Ag(C3H4N2)2(BF4) (P-1): calculated and measured properties

Volume
- measured: 11.35 Å³/atom (293 K, diffraction)
- calculated, r2SCAN+rVV10: 10.12 Å³/atom
- calculated, r2SCAN+D4: 10.37 Å³/atom